Calculations on full-Heusler Co$_2$FeSi with DFT-PBE yield an average band velocity magnitude at E$_F$ of 2.856 10⁵ m/s and a largest atomic spin magnetic moment of 2.766 μB. Measurements on it find an ordered moment of 2.6 μB (L2_1 full Heusler, for Fe, 300 K, XMCD at L2).
With hybrid DFT (HSE06), we obtain for a (0001)-oriented hexagonal LaCl$_3$ surface (space group P6$_3$/m) (8.6 Å film) a calculated E$_{gap}$ of 5.92 eV. Experiment gives bulk LaCl3 (P63/m) a band gap of 7.0 eV.